Calculations on NbOTe (Cmmm, no. 65) with SevenNet-0 (machine-learned potential) yield a V/N of 18.8 Å³/atom.
With PBE, we obtain for ordered Mg0.5Cd0.5Se0.25Te0.75 (R3m, no. 160) a conduction-band effective mass of 0.11 m_e.
With r2SCAN, we obtain for Bi2CoAlO6 (R3, no. 146) a V/N of 11.0 Å³/atom.
With PBE, we obtain for a 2D slab of PtPI (biaxially strained in plane by +4%) (remark: doubtful) an EA of 4.01 eV.
With PBE+D3, we obtain for alpha-SnO (P4/nmm) (+3.6% biaxial strain in the (001) plane) a V/N of 19.3 Å³/atom. Experiment gives unstrained SnO (P4/nmm) a volume of 18.13 Å³/atom (296 K, diffraction).
Calculations on SrZrO3 (R3m) with PET-OMat-S+D3(BJ) (machine-learned potential) yield a V/N of 14.3 Å³/atom. Measurements on SrZrO3 (Pnma) find a volume of 13.79 Å³/atom (diffraction).
With RPBE, we obtain for cubic InP (F-43m, no. 216) (-3% isotropic strain within the (001) plane) a V/N of 26.4 Å³/atom. Measurements on unstrained InP (F-43m) find a volume of 25.27 Å³/atom (diffraction).
With LDA, we obtain for cubic HfO2 (Fm-3m, no. 225) a calculated electronic band gap of 3.70 eV. Experiment gives HfO2 (phase not stated) a band gap of 5.6 eV (approximate, gate dielectric).
With PBE, we obtain for In3Cu5O4 (Cm, no. 8) (remark: doubtful) an electronic density of states near the Fermi level (within about 0.4 eV) of 0.204 states/eV per atom.
With HSE06, we obtain for a sheet of PbFI (+1.5% biaxial strain in its plane) a valence band maximum below the vacuum level of 7.28 eV.
With PBEsol, we obtain for Ta3W2Ru5 (P2/m) (+2% biaxial strain in the (001) plane) an electronic density of states near the Fermi level (within about 0.2 eV) of 0.598 states/eV per atom.
With SevenNet-0 (machine-learned potential), we obtain for SnGeSi4N8 (Pm) a formation enthalpy of -0.67 eV atom⁻¹.
Calculations on FeNiGe (P63/mmc) (+0.8% biaxial strain in the (11-20) plane) with PBE yield a (11-20) out-of-plane strain of -1.266 %.
Calculations on VBiO2F2 (C2/c, no. 15) with PBE+U yield a largest on-site spin moment of 1.900 μ_B.
Calculations on SnP (Fm-3m, no. 225) (same cell size and shape as SnAs) with PBEsol yield an electronic density of states near the Fermi level (within about 0.2 eV) of 0.348 states/eV per atom, an avg. Fermi velocity v_F of 13.22 10⁵ m/s, a Voigt–Reuss–Hill shear modulus of 35.55 GPa, a polycrystalline Young's modulus (Hill) of 85.85 GPa, an elastic constant C11 of 106.7 GPa and an elastic constant C12 of 20.01 GPa.
With PBEsol, we obtain for WHfO4 (I-4m2) (at 5 GPa) a V/N of 11.9 Å³/atom.
With PBE, we obtain for CaHCl (P4/nmm, no. 129) a V/N of 18.1 Å³/atom. Experimentally, CaHCl (P4/nmm) has a volume of 16.96 Å³/atom (diffraction).
With SevenNet-0 (machine-learned potential), we obtain for In3PSb2 (I4/mmm, no. 139) an elastic constant C11 of 74.58 GPa, an elastic constant C12 of 49.74 GPa, an elastic constant C13 of 33.39 GPa, an elastic constant C33 of 23.06 GPa and an elastic constant C44 of -43.55 GPa.
With PBEsol, we obtain for InAlO3 (R3, no. 146) a V/N of 11.2 Å³/atom.
Calculations on RuPdSi4 (P4/mmm, no. 123) with PBE yield a calculated electronic band gap of 0.00 eV.
Calculations on Pb2NiN2 (I4/mmm, no. 139) (P = 8 GPa) with r2SCAN yield a calculated electronic band gap of 0.00 eV.
With PBEsol, we obtain for TiTaO4 (Cmmm, no. 65) (P = 5 GPa) a net magnetization of 0.07 Bohr magnetons per atom.
With PBE, we obtain for AuCoAs (P-62m, no. 189) (P = 7.5 GPa) an electronic density of states near the Fermi level (within about 0.2 eV) of 0.921 states/eV per atom, a spin polarisation of the electronic states near the Fermi level of -57.58 % and a largest on-site spin moment of 0.911 μ_B.
Calculations on rock-salt YAs (P = 3 GPa) with PBEsol yield an electronic density of states near the Fermi level (within about 0.2 eV) of 0.118 states/eV per atom.